Simulation summary

| compound | symmetry | case | functional | remark | result | lab value |
|---|---|---|---|---|---|---|
| HfO2 | Pca21 | +1.6% uniaxial strain along [010] | GGA-PBEsol | - | average volume per atom 11 A^3/atom | unstrained HfO2 (P21/c): volume = 11.53 Å³/atom (diffraction) |
| GaInO3 | R32, #155 | +1.5% (10-10) biaxial strain | GGA-PBEsol | - | computed band-gap energy 1.4 eV | unstrained GaInO3 (β-Ga2O3 type, C2/m): band gap = 3.3 eV (approximate) |
| ClCs | F-43m, #216 | - | HSE06@PBE | - | computed minimum direct band gap 5.960 eV | ClCs (Pm-3m): band gap = 8.3 eV |
| CrO3Pb | Pm-3m, #221 | - | optB88-vdW | not the ground state | mean density of states in a window of roughly ±0.2 eV centred on E_F 0.604 states/eV per atom; spin polarisation near the Fermi level 99.92 %; largest local magnetic moment (spin contribution) 1.963 Bohr magnetons | ordered moment = 1.9 μB (for Cr, neutron diffraction) |
| Fe2Th | Fd-3m, #227 | - | r2SCAN+rVV10 | - | mean density of states in a window of roughly ±0.2 eV centred on E_F 1.134 states/eV per atom; spin polarisation near the Fermi level -31.58 %; largest local magnetic moment (spin contribution) 2.491 Bohr magnetons | - |
| cubic PbHfO3 | Pm-3m | - | GGA-PBE | - | average volume per atom 14 A^3/atom | PbHfO3 (Pbam): volume = 14.10 Å³/atom (100 K, diffraction) |
| Bi2GeTe4 | R3m, #160 | +1.5% (0001) biaxial strain | r2SCAN+rVV10 | - | E_strained − E_unstrained 3.169 meV per atom; mean in-plane stress (negative in compression) 1.022 GPa | - |
| HfZr3N4 | C2/m | +1.2% uniaxial strain along [100] | PET-OMat-S (machine-learned potential) | - | average volume per atom 12 A^3/atom | - |
| CuZr | Cm, #8 | -3% (010) biaxial strain | MACE-MPA-0 (machine-learned potential) | - | average volume per atom 17 A^3/atom | - |
| HfW | Cmmm | - | GGA-PBEsol | - | mean density of states in a window of roughly ±0.2 eV centred on E_F 1.187 states/eV per atom; average band velocity magnitude at E_F 5.005 10⁵ m/s | - |
| In3Na5O4 | C2/m | - | GGA-PBE | - | average distance from the Na site to its 2 nearest neighbors 2.290 Å | - |
| Bi3SbSe2Te4 | - | sheet, +0.75% biaxial strain in its plane | PBE0@PBE | doubtful | electron affinity (EA) 4.4 eV | - |
| MoTl6 | Fm-3m, #225 | - | RPBE | - | formation enthalpy 0.6 eV/atom | - |
| wurtzite GaAs | P63mc | - | bond-order (force field) | - | average volume per atom 23 A^3/atom | GaAs (F-43m): volume = 22.59 Å³/atom (diffraction) |
| Li2TaNbO6 | R-3 | - | GGA-PBE | - | electron band mass 0.64 m_0 | - |
| CoF2 | P42/mnm, #136 | -4.5% biaxial strain in (001), no Poisson relaxation | PBE+U | - | total magnetic moment per atom 0.0 μB per atom | - |